[r2SCAN+rVV10] ruarsite (RuAsS): cell volume per atom = 16 Å^3/atom
[GGA-PBE] chalcopyrite GaAgS2 (I-42d, no. 122), (001)-plane biaxial strain: +1%: cell volume per atom = 22 Å^3/atom; vs measured: unstrained GaAgS2 (I-42d): volume 21.15 Å³/atom (diffraction)
[SCAN] Bi4AuRh (I422, no. 97): theoretical bandgap = 0.0 eV
[GGA-PBEsol] PdHgO2 (Pmna, no. 53) (remark: doubtful: it includes the strain energy of another functional's geometry): formation enthalpy = -0.4 eV per atom
[PBEsol+D3(BJ)] Na3OCl (Pm-3m, no. 221), (111)-plane biaxial strain: +2%: me* = 0.35 m₀
[GGA-PBE] FeOCl (P2/c, no. 13), uniaxial strain ∥ [100]: -1.5%: max. atomic spin moment ms = 3.644 Bohr magnetons
[PET-OMAD-S (machine-learned potential)] Ta2Si3C5 (I-4m2, no. 119), (001)-plane biaxial strain: +1.6%: E(ε) − E(0) = 5.640 meV per atom, direction-averaged in-plane stress σip (positive for tension) = 4.659 GPa
[GGA-PBE] ZnHgBa2O4 (P4/mmm, no. 123), (001)-plane biaxial strain: -1%: strain perpendicular to the (001) plane = 0.379 %
[B3LYP] LiSbSe2 (Cm, no. 8), (001)-plane biaxial strain: +1.5% (remark: doubtful: the step to a band edge, which was taken from another method's bands, may not hold here): theoretical bandgap = 0.8 eV
[DFT-LDA] RbCsClI (P4mm, no. 99), -3.6% (001) biaxial strain, out-of-plane dimension fixed: me* = 0.36 m₀
[HSE] In2Cu2SSe3 (C2, no. 5): theoretical lowest direct band-gap energy E_dir = 0.581 eV; vs measured: CuInSe1.5S0.5 (alloy, I-42d): band gap 1.1 eV (film, 295 K, optical transmission)
[GGA-PBE] TaLuO4 (P-4m2, no. 115), under 20 GPa: lattice parameter a = 3.493 Å, unit-cell edge length c = 5.153 Å, mass density = 11.09 g cm⁻³, mean distance to the closest neighbouring atom = 2.072 Å, shortest center-to-vertex distance in the Lu coordination polyhedron = 2.131 Å, d_max from Lu to its first coordination shell = 2.131 Å; vs measured: TaLuO4 (phase not stated) at ambient pressure: density 9.75 g/cm³
[SevenNet-l3i5 (machine-learned potential)] AuNaC2N2 (R-3, no. 148), (0001)-plane biaxial strain: -1%: cell volume per atom = 18 Å^3/atom
[GGA-PBE] TiHfPb2O6 (P4/mmm, no. 123), under 5 GPa: cell volume per atom = 13 Å^3/atom
[SevenNet-l3i5 (machine-learned potential)] Al2PAs (R3m, no. 160): G_Hill = 36.16 GPa, Hill Young's modulus EH = 93.69 GPa, c11 = 133.7 GPa, c12 = 53.69 GPa, c13 = 42.53 GPa, c33 = 142.9 GPa
[HSE06@PBE] rock-salt KCl: theoretical lowest direct band-gap energy E_dir = 6.524 eV; vs measured: optical gap 7.8 eV (lowest absorption peak)
[GGA-PBEsol] AlFe2B2 (Cmmm, no. 65): mean density of states in a window of roughly ±0.2 eV centred on EF = 0.477 states/eV per atom, spin polarization around the Fermi energy = -12.02 %, max. atomic spin moment ms = 1.249 Bohr magnetons; vs measured: ordered moment 1 μB (orthorhombic AlFe2B2 type, powder, for Fe, magnetometry)
[LAK] NbBiSr2O6 (P4/mmm, no. 123): directionally averaged hole effective mass (harmonic mean) = 0.210 m₀
[GGA-PBE] In3NPAs (P3m1, no. 156): mean density of states in a window of roughly ±0.2 eV centred on EF = 0.120 states/eV per atom
[GGA-PBE] anatase-type SnO2: cell volume per atom = 14 Å^3/atom; vs measured: SnO2 (P42/mnm): volume 11.97 Å³/atom (diffraction)
[PBE0@PBE] NbTaO5 (P2/m, no. 10), (100)-plane biaxial strain: +1%: theoretical lowest direct band-gap energy E_dir = 4.449 eV
[GGA-PBEsol] Ga2InSb3 (Cm, no. 8), Cm site ordering, fraction of unlike pairs = 50%: mass density = 5.618 g cm⁻³, mean distance to the closest neighbouring atom = 2.673 Å, lattice parameter a = 22.94 Å, b lattice parameter = 4.419 Å, unit-cell edge length c = 7.661 Å, β angle of the conventional unit cell = 109.4 degrees
[GGA-PBEsol] Ga4PAs2Sb (P1), P1 order with 80% unlike pairs: formation enthalpy = -0.3 eV per atom
[GGA-PBE] ScAuGe (F-43m): incompressibility = 96 GPa